Computed values

rock-salt VO (Fm-3m) (-1.5% biaxial strain in the (110) plane) was studied in AM05, where its calculated E_gap equals 0.00 eV.

Within PBEsol, MnCrP₂ (#187) (at 3 GPa) is found to have a calculated E_gap of 0.00 eV.

When PdSe2 (layered pentagonal, Pbca) is measured, the band gap is 0.5 eV (optical transmission and reflection). PdSe2 (Pa-3) was studied in rev-vdW-DF2, where its calculated E_gap equals 0.00 eV.

In experiments on unstrained YC2 (I4/mmm), the band gap is 0 eV (a metal, no gap). Within r2SCAN, yttrium dicarbide (#191) (on the lattice of YB2) is found to have a calculated E_gap of 0.00 eV.

Within vdW-DF-cx, BTiN₂Cl (#119) is found to have a calculated E_gap of 1.27 eV.

Within PBEsol, YLuIn₂O₆ (#121) is found to have a calculated E_gap of 1.74 eV.

In experiments on HgSe (F-43m), the band gap is 0.0 eV (zero-gap material). cinnabar-type mercury selenide was studied in r²SCAN+D4, where its calculated E_gap equals 1.10 eV.

As measured, unstrained HfO2 (phase not stated) has a band gap of 5.8 eV. HfO2 (P-3m1) (+5.4% shear strain between [11-20] and [0001]) was studied in HSE06@PBE, where its calculated E_gap equals 6.24 eV.

Within PBE, Mg₃CTe (#221) is found to have a calculated E_gap of 0.77 eV.

HfTa₂NbN₄ (#65) (at 1.5 GPa) was studied in WC, where its calculated E_gap equals 0.00 eV.

Experiment gives GaP (F-43m) a band gap of 2.26 eV (300 K). zinc-blende gallium phosphide (#216) was studied in HSE06@PBE, where its calculated E_gap equals 2.25 eV.

MoSeTe (P-6m2) (+1% biaxial strain in the (0001) plane) was studied in PBE0@PBE, where its calculated E_gap equals 1.63 eV.

Measurements on WSi2 (hexagonal, P6222) find a band gap of 0.4 eV (film, resistivity vs temperature). hexagonal tungsten disilicide was studied in HSEsol, where its calculated E_gap equals 0.48 eV.

Cd₄Ni₂Se₃Te₃ (#6) was studied in PBE, where its calculated E_gap equals 0.00 eV.

CsCu₂I₃ (#63) (+2.25% biaxial strain in the (010) plane) was studied in PBE, where its calculated E_gap equals 2.08 eV.

PbGeO₂ (#62) (on the lattice of CdGeO2) was studied in GLLB-SC, where its calculated E_gap equals 1.75 eV.